Computed values

In experiments on unstrained TiO2 (anatase, I41/amd), the smallest direct gap is 3.98 eV (experiment quoted from earlier work).
Task: estimate the HSE06 result for TiO2(B) (C2/m) (+1% uniaxial strain along [100]).
Answer: calculated smallest valence-to-conduction band gap at the same k-point 4.530 eV

Q: What does HSE06 give for BaCdBiF (P4/nmm)?
A: The calculated smallest valence-to-conduction band gap at the same k-point is 0.814 eV.

Q: What does GW (G₀W₀@PBE) give for BaPbHf2O6 (Pmm2)?
A: The calculated smallest valence-to-conduction band gap at the same k-point is 4.623 eV.

Q: What does r2SCANh give for YHBrI (P-3m1, trigonal)?
A: The calculated smallest valence-to-conduction band gap at the same k-point is 4.325 eV.

Task: estimate the HISS result for ZnIn2SnN4 (Pm).
Answer: calculated smallest valence-to-conduction band gap at the same k-point 1.445 eV and hole effective mass (harmonic mean over directions) 0.403 m₀

Q: What does PBE0-1/3 give for Cu4InGaAl2S8 (Amm2) (-1% uniaxial strain along [100])?
A: The calculated smallest valence-to-conduction band gap at the same k-point is 3.385 eV.

Q: What does DD-RSH-CAM give for K₃BP₂ (C2/c, monoclinic)?
A: The calculated smallest valence-to-conduction band gap at the same k-point is 3.353 eV.

Q: What does HSE12 give for S₂As₂O₉ (P2₁/c, monoclinic) (at 0.5 GPa)?
A: The calculated smallest valence-to-conduction band gap at the same k-point is 6.542 eV and the hole effective mass (harmonic mean over directions) is 1.949 m₀.

Task: estimate the vdW-DF3-opt2 result for C₁₀H₄F₂O₂Te (Pnma, orthorhombic).
Answer: calculated smallest valence-to-conduction band gap at the same k-point 2.701 eV

Q: What does HSE06 give for Y₂Ga₄ScAlN₈ (Amm2, orthorhombic)?
A: The calculated smallest valence-to-conduction band gap at the same k-point is 3.146 eV and the median photon energy of the optical transitions is 7.649 eV.

Experimentally, unstrained Sb2S3 (Pnma) has a smallest direct gap of 1.72 eV (single crystal, optical absorption).
Q: What does HSE06+D3(BJ) give for stibnite antimony(III) sulfide (+1.5% biaxial strain in the (100) plane)?
A: The calculated smallest valence-to-conduction band gap at the same k-point is 1.964 eV.

Q: What does HSE06 give for PbCdSe2 (P63mc) (-3% uniaxial strain along [11-20])?
A: The calculated smallest valence-to-conduction band gap at the same k-point is 1.694 eV.

Q: What does SOGGA11-X give for Ge₂HfZrO₆ (Pm, monoclinic)?
A: The calculated smallest valence-to-conduction band gap at the same k-point is 6.623 eV.

Task: estimate the r2SCAN+SOC result for La₆UO₁₂ (R-3, rhombohedral) (+0.5% biaxial strain in the (0001) plane).
Answer: calculated smallest valence-to-conduction band gap at the same k-point 2.126 eV

Task: estimate the r2SCAN0 result for Ag₂SbGaTe₄ (C2, monoclinic).
Answer: calculated smallest valence-to-conduction band gap at the same k-point 1.962 eV

Task: estimate the WC result for LaScOSe2 (P4/nmm) (remark: doubtful: the gap is so narrow that the bands may be crossed or inverted).
Answer: calculated smallest valence-to-conduction band gap at the same k-point 0.059 eV